Benchmark for KLiP2O6 (C2/c)

Volume. Measurements give 14.09 Å³/atom (diffraction). Calculations give 14.01 Å³/atom with DFT-r2SCAN.